## Sr₂ZrTiO₆ in #25
MACE-MPA-0 (machine-learned potential) results
E_form: -3.31 eV per atom

## PtTe2 in P-3m1
LDA results
cell volume per atom: 24.2 Å³/atom
observed: volume = 24.43 Å³/atom (diffraction)

## TaNb2P3 in P-3m1
PBEsol results
E_form: -0.62 eV per atom

## HfSn₂SiO₈ in #35
WC results
remark: doubtful: it includes the strain energy of another functional's geometry
E_form: -2.34 eV per atom

## rock-salt hafnium(III) nitride, +1.5% biaxial strain in the (001) plane
LDA results
density of electronic states g(E) within roughly 0.2 eV on either side of the Fermi level: 0.300 states/eV per atom
avg. Fermi velocity v_F: 10.89 10⁵ m/s
elastic strain energy: 11.30 meV atom⁻¹
mean in-plane stress (negative in compression): 10.56 GPa

## Mo2PS2 in R-3m, at 1.5 GPa
PBE+D3(BJ) results
ΔV/V_0: -1.897 %

## YHfZr₃AlN₂ in #156
LDA+SOC results
total density of states (TDOS) at E_F: 0.639 states/eV per atom

## ZrGeSi₂O₈ in #35
AM05 results
electron band mass: 0.43 m₀

## ordered HgS₀.₂Te₀.₈ in #139
AM05 results
lowest ω_opt(Γ) (< 0 if imaginary): -28.01 cm-1

## Hf₃Zr₂S₃Se₇ in #156
MACE-MPA-0+D3(BJ) (machine-learned potential) results
bulk modulus B_0: 32 GPa

## body-centered tetragonal zinc monoxide, +2% biaxial strain in the (001) plane
vdW-DF-cx results
cell volume per atom: 12.8 Å³/atom
observed: unstrained ZnO (P63mc): volume = 11.90 Å³/atom (293 K, diffraction)

## Ba3ZrTi2O9 in Amm2
MACE-MPA-0+D3(BJ) (machine-learned potential) results
cell volume per atom: 13.7 Å³/atom

## ZrWC in P42/mcm
LDA results
density of electronic states g(E) within roughly 0.4 eV on either side of the Fermi level: 0.470 states/eV per atom

## Ca₂Cu in #62, +1.2% uniaxial strain along [100]
PBEsol results
remark: doubtful
uniaxial stress σ (positive in tension): 0.298 GPa

## MgZnO2 in Cm
PBEsol results
calculated energy gap: 1.79 eV
observed: MgZnO2 (alloy, P63mc): band gap = 4.5 eV (film)

## GeO₂ (germanium(IV) oxide) in #9
PBE0@PBE results
calculated lowest direct bandgap: 5.792 eV
observed: GeO2 (rutile, P42/mnm): band gap = 4.68 eV

## Rb4ZrSe4 in P-43m
HSE06@PBE results
calculated lowest direct bandgap: 3.637 eV

## AgAl in #187
PET-OMat-S (machine-learned potential) results
cell volume per atom: 16.8 Å³/atom
observed: AgAl (R-3m): volume = 17.18 Å³/atom (diffraction)

## Ag₆GaSb in #25
PET-OMAD-S (machine-learned potential) results
shear modulus (VRH average): 22.69 GPa
E_Hill: 62.93 GPa

## ordered TiSe₁.₅S₀.₅, 2D sheet, +1.5% biaxial strain in its plane
HSE06 results
E_vac − E_CBM: 5.38 eV

## YSc₂In₂N₅ in #71, +2% biaxial strain in the (100) plane
PBEsol results
directional harmonic mean hole mass ⟨1/m_h*⟩⁻¹: 0.437 m₀
elastic strain energy: 11.59 meV atom⁻¹
mean in-plane stress (negative in compression): 7.473 GPa

## Ag₃Cu₃Sn₂ in #6, +1.5% biaxial strain in the (001) plane
PBEsol results
density of electronic states g(E) within roughly 0.2 eV on either side of the Fermi level: 0.286 states/eV per atom
mean in-plane stress (negative in compression): 2.397 GPa

## LiSbTe₂ in #123
PBEsol results
mass density: 5.829 g cm⁻³
nearest-neighbor distance averaged over all atoms: 2.969 Å

## Ga₂AlAs₂Sb in #156, +1% uniaxial strain along [11-20]
PBEsol results
elastic strain energy: 0.623 meV atom⁻¹
uniaxial stress σ (positive in tension): 0.877 GPa